Calculated properties

Compound & Space group & System & Theory & Remark & Work function φ [eV] & observed \\
\hline
MnCo4Ni4 & - & (100) film, about 11 Å thick (on the ordered crystal's own axes) & GGA-PBEsol & - & 4.6 & - \\
orthorhombic Fe$_{5}$Ni$_{2}$PdPt$_{2}$ & Pmmm, No. 47 & (110) facet, 4.3-Å-thick slab & r²SCAN & - & 4.8 & - \\
monoclinic Ba$_{6}$FO$_{5}$ & C2/m, No. 12 & (010) facet, 11.6-Å-thick slab & HSE06 & - & 2.5 & - \\
HfCoGe2 & P4/nmm & (100) surface, 11.3 Å film & r2SCAN+rVV10 & - & 4.4 & - \\
GeO$_{4}$Ti & - & (100) film, ca. 9 Å thick, in the ordered crystal's own setting, outermost Ti sites occupied by Nb & GGA-PBEsol & doubtful & 4.5 & - \\
orthorhombic CSi & Amm2, No. 38 & (010) facet, 9.4-Å-thick slab & PBEsol+D3 & - & 4.4 & CSi (4H, P63mc): work function 4.5 eV \\
BiS$_{2}$Sc & - & (010) film, ~7 Å thick ({11-20} of the parent hexagonal lattice), outermost Sc replaced by Lu & vdW-DF-cx & doubtful & 3.6 & - \\
rhombohedral CZr$_{2}$ & R$\bar{3}$m, No. 166 & (11$\bar{2}$0) facet, 5.0-Å-thick slab & r2SCAN+rVV10 & - & 3.2 & - \\
hexagonal ScSe & P$\bar{6}$m2, No. 187 & (11$\bar{2}$0) facet, 12.6-Å-thick slab & GGA-PBEsol & - & 3.3 & - \\
tetragonal AgAl$_{4}$ & I4/mmm, No. 139 & (101) facet, 11.4-Å-thick slab & GGA-PBEsol & - & 4.2 & - \\
CaIrO3 & - & (001) film, about 10 Å thick, with S for the outermost O & r²SCAN & doubtful & 4.5 & - \\
hexagonal AsFe$_{3}$ & P6$_{3}$/mmc, No. 194 & (0001) facet, 4.2-Å-thick slab & HSE06 & - & 4.4 & - \\
monoclinic Nb$_{2}$Ta$_{2}$Ti & C2/m, No. 12 & (100) facet, 13.4-Å-thick slab & HISS & - & 3.8 & - \\
trigonal Ni$_{2}$P$_{2}$Ta & P$\bar{3}$m1, No. 164 & (11$\bar{2}$0) facet, 14.6-Å-thick slab & r²SCAN & - & 4.8 & - \\
L12 TiPt3 & Pm-3m & (311) surface, 4.7 Å film & r2SCAN+SOC & - & 4.9 & TiPt3 (Pm-3m): work function 5.02 eV (single crystal, (111) face, ultraviolet photoelectron spectroscopy) \\
Ni$_{2}$PtTi$_{2}$ & - & (100) film, ca. 10 Å thick, in the ordered crystal's own setting, outermost Ni sites occupied by Co & HSE06 & - & 4.0 & - \\
CrZn$_{4}$ & - & (110) film, slab thickness ca. 13 Å, Miller indices {210} in the underlying cubic lattice, Ag substitution at the outermost Zn positions & HSE06 & - & 4.1 & - \\
orthorhombic CoHfSi$_{3}$ & Cmmm, No. 65 & (100) facet, 7.6-Å-thick slab & r²SCAN & - & 4.6 & - \\
monoclinic Ag$_{5}$Br$_{2}$F$_{3}$ & C2/m, No. 12 & (100) facet, 20.6-Å-thick slab & GGA-PBEsol & - & 5.5 & - \\
monoclinic Co$_{6}$Cu & C2/m, No. 12 & (001) facet, 14.7-Å-thick slab & r²SCAN & - & 4.5 & - \\
Cu2STe & I-42d & (110) surface, 5.8 Å film & GGA-PBEsol & - & 5.4 & - \\
monoclinic InPd$_{2}$ & C2/m, No. 12 & (110) facet, 14.7-Å-thick slab & BEEF-vdW & - & 4.6 & - \\
tetragonal AsLa$_{2}$Se & P4/mmm, No. 123 & (110) facet, 6.1-Å-thick slab & optB88-vdW & - & 2.9 & - \\
orthorhombic Rh$_{3}$V$_{2}$ & Immm, No. 71 & (110) facet, 4.3-Å-thick slab & r2SCAN+SOC & - & 4.7 & - \\
SrMgSn & Pnma & (100) surface, 4.0 Å film & r²SCAN & - & 3.2 & - \\
Zr3Rh2AuAl3 & P-62m & (10-10) surface, 6.3 Å film & HSE06 & - & 3.9 & - \\
CuLa$_{2}$NiO$_{6}$ & - & (11-20) film, film thickness ~11 Å & HSE06 & - & 5.8 & - \\
tetragonal Mg$_{5}$NiZn$_{4}$ & P4/mmm, No. 123 & (110) facet, 9.0-Å-thick slab & MS-PBEl & doubtful: the cells may differ in a second way, such as a distortion that only some of them made, so their differences needn't come from the stated change & 3.8 & - \\
tetragonal FePt$_{4}$Zn & P4/mmm, No. 123 & (110) facet, 7.7-Å-thick slab & HSE03 & - & 5.0 & - \\
hexagonal AlBa$_{2}$ & P$\bar{6}$2m, No. 189 & (10$\bar{1}$0) facet, 15.2-Å-thick slab & r²SCAN & - & 2.1 & - \\
rhombohedral C$_{4}$MoTi$_{3}$ & R$\bar{3}$m, No. 166 & (11$\bar{2}$0) facet, 7.6-Å-thick slab & r²SCAN & - & 4.0 & - \\
monoclinic AuS$_{2}$Sb$_{2}$ & P2$_{1}$/m, No. 11 & sheet, layer number N = 1 & MS-B86bl & - & 5.3 & - \\